{"formula": "Si4C3Ge", "sg": "No. 38", "xc": "DFT-PBEsol", "V/N [Å3/atom]": 12.5}
{"formula": "Ta6Mo", "sg": "No. 12", "case": "+3% axial strain in the [010] direction", "xc": "EAM (force field)", "V/N [Å3/atom]": 17.8}
{"formula": "EuNb6Sn4Ge", "sg": "R-3m", "xc": "PBE+U", "V/N [Å3/atom]": 21.4}
{"formula": "WZ InAs", "measured": "InAs (F-43m): volume = 27.79 Å³/atom (diffraction)", "xc": "BLYP", "V/N [Å3/atom]": 31.9}
{"formula": "AsTaO4", "sg": "Cmmm", "xc": "MACE-MPA-0 (machine-learned potential)", "V/N [Å3/atom]": 12.5}
{"formula": "beta-Sn", "measured": "volume = 27.06 Å³/atom (298 K, diffraction)", "xc": "vdW-DF", "V/N [Å3/atom]": 31.3}
{"formula": "NiHgPb4", "sg": "I422", "xc": "SevenNet-0 (machine-learned potential)", "V/N [Å3/atom]": 26.1}
{"formula": "zinc-blende BeSe", "sg": "F-43m", "case": "-1.2% uniaxial strain along [111]", "xc": "PBE+D3(BJ)", "V/N [Å3/atom]": 16.6}
{"formula": "Y3Mn6Pb5", "sg": "Immm", "xc": "DFT-PBE", "V/N [Å3/atom]": 21.4}
{"formula": "Fe2CoPt5Ni2", "sg": "No. 99", "case": "(100) in-plane biaxial strain of -1%", "xc": "PET-OMat-S (machine-learned potential)", "V/N [Å3/atom]": 13.3}
{"formula": "LuAlSi2O7", "sg": "C2/c", "xc": "SevenNet-l3i5 (machine-learned potential)", "V/N [Å3/atom]": 11.5}
{"formula": "PdNi3Si4", "sg": "No. 6", "xc": "DFT-PBE", "V/N [Å3/atom]": 13.0}
{"formula": "D019 YAl3", "sg": "No. 194", "xc": "DFT (LDA)", "V/N [Å3/atom]": 18.6}
{"formula": "In3GaS6", "sg": "R3", "case": "-3% biaxial strain in the (0001) plane", "xc": "DFT-r2SCAN", "V/N [Å3/atom]": 20.5}
{"formula": "Fe2CoNi", "sg": "No. 10", "xc": "DFT-PBEsol", "V/N [Å3/atom]": 10.9}
{"formula": "WRu3O8", "sg": "No. 10", "xc": "DFT-r2SCAN", "V/N [Å3/atom]": 10.7}
{"formula": "InSb3Se2Te4", "sg": "No. 8", "xc": "PET-MAD-S 1.6 (machine-learned potential)", "V/N [Å3/atom]": 31.8}
{"formula": "Sr3ReH7", "sg": "No. 194", "xc": "DFT-PBEsol", "V/N [Å3/atom]": 15.0}
{"formula": "tetragonal WO3", "sg": "No. 130", "case": "(001) in-plane biaxial strain of +1.2%", "measured": "unstrained WO3 (P4/ncc): volume = 13.74 Å³/atom (diffraction)", "xc": "MACE-MPA-0 (machine-learned potential)", "remark": "doubtful", "V/N [Å3/atom]": 14.6}
{"formula": "ordered In0.5Al0.5P0.5As0.5", "sg": "No. 25", "xc": "DFT-PBE", "V/N [Å3/atom]": 24.8}
{"formula": "ordered K1.5Na1.5Au3As2", "sg": "No. 8", "xc": "DFT-PBEsol", "V/N [Å3/atom]": 25.0}
{"formula": "Fe7IrMnNi5", "sg": "No. 99", "xc": "MACE-MPA-0 (machine-learned potential)", "V/N [Å3/atom]": 11.7}
{"formula": "Cd2ZnS2Se", "sg": "I-4m2", "case": "-1% biaxial strain in the (001) plane", "xc": "PET-OMat-S (machine-learned potential)", "V/N [Å3/atom]": 25.0}
{"formula": "cubic Laves phase Au2Pb", "case": "(001) in-plane biaxial strain of +1%", "measured": "unstrained Au2Pb (Fd-3m): volume = 20.75 Å³/atom (diffraction)", "xc": "PET-OMat-S (machine-learned potential)", "V/N [Å3/atom]": 22.3}
{"formula": "Heusler LiAg2Sn", "sg": "No. 225", "measured": "volume = 17.90 Å³/atom (293 K, diffraction)", "xc": "DFT (LDA)", "V/N [Å3/atom]": 17.0}
{"formula": "In3Al2N4Sb", "sg": "No. 8", "xc": "DFT-PBEsol", "V/N [Å3/atom]": 16.1}
{"formula": "Ga3P2N", "sg": "Cc", "case": "+2% uniaxial strain along [100]", "xc": "DFT-PBEsol", "V/N [Å3/atom]": 16.9}
{"formula": "SrPbHf2O6", "sg": "No. 38", "xc": "SevenNet-0 (machine-learned potential)", "V/N [Å3/atom]": 14.2}
{"formula": "Ga2BP3", "sg": "No. 156", "case": "at 1.5 GPa", "xc": "DFT-PBE", "V/N [Å3/atom]": 17.5}
{"formula": "Al2SnO5", "sg": "No. 62", "xc": "rigid-ion Morse (force field)", "V/N [Å3/atom]": 11.4}
{"formula": "InGa3Al2N6", "sg": "No. 146", "case": "(0001) in-plane biaxial strain of -1.5%", "xc": "DFT-PBEsol", "V/N [Å3/atom]": 11.4}
{"formula": "ordered Ba0.5Ca0.5", "sg": "No. 221", "xc": "DFT-PBEsol", "V/N [Å3/atom]": 49.5}